Computed values

hybrid DFT (HSE06) gives tetragonal Cs2PbGeI6 [P4/mmm, tetragonal] a computed band-gap energy of 1.5 eV. PBE0@PBE predicts that orthorhombic Pb2SnSe4 [Ama2, orthorhombic] has a computed band-gap energy of 2.6 eV. DFT (LDA) gives zinc-blende ZnS [F-43m, cubic] a computed band-gap energy of 2.2 eV. Experiment gives it a band gap of 3.7 eV (295 K, optical transmission). DFT-PBE predicts that tetragonal ZrWSe5 [I4mm, tetragonal] has a computed band-gap energy of 0.0 eV.